DFT results

formula & space group & case & functional & remark & result & observed \\
\hline
intermetallic Fe3In2 & R-3m, rhombohedral & under biaxial strain of +1% in the (0001) plane & PBEsol & - & cell parameter a 5.270 angstrom; c-axis length 19.31 angstrom; crystallographic density D_x 8.520 g/cm3; avg. NN distance r_NN 2.532 angstrom; minimum first-shell coordination distance d_min of Fe 2.427 angstrom; distance from Fe to its farthest first-shell neighbor 2.794 angstrom & - \\
intermetallic FeCoPt & C2/m, monoclinic & under biaxial strain of +2% in the (100) plane & PBEsol & - & distance from Fe to its farthest first-shell neighbor 2.694 angstrom; out-of-plane strain ε_⊥ for the (100) orientation -1.571 % & - \\
Li6BiAs & P4/mmm & - & PBEsol & - & elastic constant C13 26.67 GPa; elastic constant C33 50.61 GPa; elastic constant C44 48.81 GPa; VRH Poisson's ratio 0.184; longitudinal wave velocity of the polycrystalline aggregate 4.172 km/s; v_t (polycrystal) 2.596 km/s & - \\
MgGdNi4 & F-43m & - & PBEsol & doubtful: the average over energy may be far from the value at the Fermi level itself, and can even change the other way & density of states N(E) averaged over approximately E_F ± 0.2 eV 0.894 states/eV per atom & - \\
intermetallic Co3NiCu4 & C2, monoclinic & - & PBEsol & - & volume 10.8 Å3/atom & - \\
BePb2S2Se & P3m1, trigonal & - & GLLB-SC & - & computed minimum direct band gap 2.298 eV & - \\
WMoS2Se2 & P3m1 & +1% biaxial strain in the (0001) plane & optB88-vdW & - & computed minimum direct band gap 0.903 eV & WMoS2Se2 (alloy, P63/mmc): optical gap = 1.74 eV (nanostructure, UV-Vis absorbance) \\
vanadium cobalt nickel silicide (VCoNiSi6) & I4mm, tetragonal & - & PBE & - & volume 13.7 Å3/atom & - \\